Simulation summary

A 2D sheet of NbCrS4 (space group #8) (1-layer) was studied in PBE (remark: doubtful: it includes the strain energy of another functional's geometry), where its formation energy equals -0.84 eV atom⁻¹.
Within PBEsol, C54 TiSi2 (space group #70) is found to have a formation energy of -0.67 eV atom⁻¹. When it is measured, the formation enthalpy is -170 kJ/mol (give or take 0.029, by high-temperature calorimetry).
AlCuTi2 (space group #47) was studied in PET-OMat-S (machine-learned potential), where its formation energy equals -0.23 eV atom⁻¹.
SnCdRh2 (space group #225) was studied in PET-OMat-S (machine-learned potential), where its formation energy equals -0.33 eV atom⁻¹.
Within PBEsol, TiHfGeSi3 (space group #5) is found to have a formation energy of -0.58 eV atom⁻¹.
Within PBE, WGeSi (space group I4mm) (remark: doubtful: it includes the strain energy of another functional's geometry) is found to have a formation energy of -0.10 eV atom⁻¹.
WNbS2Se2 (space group #6) was studied in r²SCAN+rVV10, where its formation energy equals -0.94 eV atom⁻¹.
ZrZnO3 (space group #161) was studied in LDA (remark: doubtful: it includes the strain energy of another functional's geometry), where its formation energy equals -2.98 eV atom⁻¹.